Calculations on C54 titanium digermanide(001) (13.2-Å-thick slab) with r²SCAN yield a DOS within ~0.2 eV of EF of 0.654 states/eV per atom.

With GGA-PBEsol, we obtain for tetragonal Co2CaP2 (#139) a DOS within ~0.2 eV of EF of 0.572 states/eV per atom, a degree of spin polarisation around EF of 27.47 % and a largest on-site spin moment of 0.516 μ_B. As measured, it has an ordered moment of 0.35 μB (single crystal, for Co, 4.2 K, zero-field 59Co NMR).

With GGA-PBE, we obtain for orthorhombic TaVSe4(010) (#65) (8.9-Å-thick slab) a DOS within ~0.2 eV of EF of 0.687 states/eV per atom, a degree of spin polarisation around EF of 80.08 % and a largest on-site spin moment of 1.612 μ_B.

Calculations on fluorite-type cobalt disilicide with optB86b-vdW yield a DOS within ~0.2 eV of EF of 0.353 states/eV per atom and a mean magnitude of the group velocity on the Fermi surface of 7.340 10⁵ m/s.

Calculations on hcp cobalt(0001) (#194) (7.9-Å-thick slab) with GGA-PBEsol (remark: doubtful) yield a DOS within ~0.2 eV of EF of 0.748 states/eV per atom.

Calculations on tetragonal Ni2SeTe (#99) with r²SCAN yield a DOS within ~0.2 eV of EF of 0.889 states/eV per atom and a mean magnitude of the group velocity on the Fermi surface of 3.649 10⁵ m/s.

With GGA-PBEsol, we obtain for orthorhombic Ni2CoSi6(001) (#71) (11.3-Å-thick slab) a DOS within ~0.2 eV of EF of 0.210 states/eV per atom.

Calculations on a two-dimensional (2D) nanosheet of 2H-lanthanum dibromide (#194) (2-layer slab) with LDA yield a DOS within ~0.2 eV of EF of 1.473 states/eV per atom.

Calculations on trigonal Ga3CuCo (#156) with GGA-PBEsol yield a DOS within ~0.2 eV of EF of 0.305 states/eV per atom.

With PBE+D3(BJ), we obtain for a two-dimensional (2D) nanosheet of monoclinic TaZr3Se8 (#10) (2-layer slab) a DOS within ~0.2 eV of EF of 0.309 states/eV per atom.

With PBE+D3(BJ), we obtain for a sheet of PtSTe (P63mc) (3 layers) a DOS within ~0.2 eV of EF of 0.599 states/eV per atom.

With GGA-PBEsol, we obtain for rock salt indium arsenide(001) (#225) (16.9-Å-thick slab) a DOS within ~0.2 eV of EF of 0.582 states/eV per atom.

Calculations on monoclinic W6Ta(001) (#12) (7.0-Å-thick slab) with r²SCAN yield a DOS within ~0.2 eV of EF of 0.692 states/eV per atom.

Calculations on orthorhombic ReTi(010) (#65) (18.2-Å-thick slab) with GGA-PBE yield a DOS within ~0.2 eV of EF of 1.150 states/eV per atom.

Calculations on orthorhombic Ti5CN4(010) (#71) (6.4-Å-thick slab) with GGA-PBE yield a DOS within ~0.2 eV of EF of 0.372 states/eV per atom.

With GGA-PBE, we obtain for a (10-10) film of SnCu (about 7 Å thick, with Bi for the outermost Sn) (remark: doubtful) a DOS within ~0.2 eV of EF of 0.296 states/eV per atom.

Calculations on the (110) surface of Mo (Im-3m) (8.9 Å film) with GGA-PBE yield a DOS within ~0.2 eV of EF of 0.980 states/eV per atom.

Calculations on a two-dimensional (2D) nanosheet of hexagonal niobium diselenide (#194) (4-layer slab) with LDA yield a DOS within ~0.2 eV of EF of 0.873 states/eV per atom.

Calculations on the (100) surface of TaVP2 (Imm2) (4.8 Å film) with GGA-PBEsol yield a DOS within ~0.2 eV of EF of 1.099 states/eV per atom.

Calculations on orthorhombic Nb2AsP(010) (#44) (8.5-Å-thick slab) with GGA-PBE yield a DOS within ~0.2 eV of EF of 0.697 states/eV per atom.

With GGA-PBE, we obtain for monoclinic VTiSi4(010) (#11) (7.1-Å-thick slab) a DOS within ~0.2 eV of EF of 0.548 states/eV per atom.

Calculations on C54 titanium disilicide(001) (#70) (10.7-Å-thick slab) with GGA-PBEsol yield a DOS within ~0.2 eV of EF of 0.582 states/eV per atom.

Calculations on NbReSi4 (C2/m) with GGA-PBEsol yield a DOS within ~0.2 eV of EF of 0.193 states/eV per atom.

Calculations on trigonal Bi2In2Eu(10-10) (#164) (4.6-Å-thick slab) with GGA-PBEsol (remark: doubtful) yield a DOS within ~0.2 eV of EF of 0.578 states/eV per atom and a degree of spin polarisation around EF of 66.00 %.

With r²SCAN, we obtain for a film with its surfaces parallel to the (111) planes of silver (≈10 Å thick, Ag → Au substitution at the outermost Ag sites) (remark: doubtful) a DOS within ~0.2 eV of EF of 0.275 states/eV per atom.

Calculations on orthorhombic Al2NiPt(110) (#47) (4.2-Å-thick slab) with r²SCAN (remark: doubtful) yield a DOS within ~0.2 eV of EF of 0.557 states/eV per atom.

With GGA-PBEsol, we obtain for cubic tellurium(001) (#221) (16.0-Å-thick slab) a DOS within ~0.2 eV of EF of 0.620 states/eV per atom.

With r²SCAN, we obtain for rhombohedral ZrHfCN(11-20) (#160) (8.2-Å-thick slab) a DOS within ~0.2 eV of EF of 0.252 states/eV per atom.

With LDA, we obtain for AuAg3 (R-3m) a DOS within ~0.2 eV of EF of 0.261 states/eV per atom and a mean magnitude of the group velocity on the Fermi surface of 13.71 10⁵ m/s.

With GGA-PBEsol, we obtain for tetragonal CuZrHf(100) (#107) (9.5-Å-thick slab) a DOS within ~0.2 eV of EF of 0.970 states/eV per atom.

With PW91, we obtain for WC-type niobium nitride(11-20) (#187) (10.2-Å-thick slab) a DOS within ~0.2 eV of EF of 0.442 states/eV per atom.

Calculations on orthorhombic titanium monosilicide(010) (#65) (6.2-Å-thick slab) with r²SCAN yield a DOS within ~0.2 eV of EF of 0.651 states/eV per atom.